[PBE0] ilmenite-type MgGeO3 (space group R-3): computed band gap = 6.74 eV [experiment: MgGeO3 (Pbca): optical gap = 5.68 eV (polycrystal, 295 K, diffuse reflectance)]
[DD-RSH-CAM with spin-orbit coupling] K6ZnSe4 (space group P6_3mc): computed band gap = 3.64 eV
[HSE06] In24IrAs7Se24 (space group Cm): computed band gap = 1.14 eV
[HSE06] AgPd3S4 (space group P42/m): computed band gap = 0.00 eV
[r²SCAN+rVV10] InGeTe3 (space group R-3): computed band gap = 0.87 eV
[HSE06] Sr4As2S (space group I-42d): computed band gap = 2.13 eV
[r2SCAN] Y2PdAg (space group Fm-3m): computed band gap = 0.00 eV
[HSE06] BaSrHfSnO6 (space group F-43m): computed band gap = 5.87 eV
[HSE06] La2ICl5 (space group Pm): computed band gap = 4.68 eV
[HSE06] Cu24PdTi4Mo3Se32 (space group I-42m): computed band gap = 0.00 eV
[r²SCANh] Ag8AlAs7Se16 (space group P-1), no spin: computed band gap = 1.00 eV
[HSE06] tetragonal Ba2CoSi2O7: computed band gap = 4.71 eV
[r²SCANh] BeCdGe2P4 (space group I-4): computed band gap = 1.77 eV
[HSE06] Nowotny–Juza LiZnP: computed band gap = 1.88 eV [experiment: band gap = 2.04 eV (optical measurement at room temperature)]
[HSE06] CaPr2Te4 (space group I-42d) (remark: 4f levels left out): computed band gap = 1.71 eV
[HSEsol] Be8Cd7PbGe16P32 (space group I-4): computed band gap = 0.41 eV
[DD-r²SCANH with spin-orbit coupling] AgCd2InS4 (space group Cm): computed band gap = 1.59 eV
[HSE06] Sc3AsTe3 (space group Pm-3m): computed band gap = 0.00 eV
[HSE06] TlLaTe4 (space group P4/nbm): computed band gap = 0.83 eV
[r2SCAN] SrGaSbO5 (space group C2/c): computed band gap = 3.00 eV
[HSE06] UTaO5 (space group P2221): computed band gap = 3.19 eV
[HSE06] GeSiS3 (space group P21/c): computed band gap = 2.94 eV
[DD-RSH-CAM with spin-orbit coupling] Ba3SnO4 (space group Pmn21): computed band gap = 3.63 eV
[r²SCANh] Bi8Ir7SiO32 (space group P1): computed band gap = 0.00 eV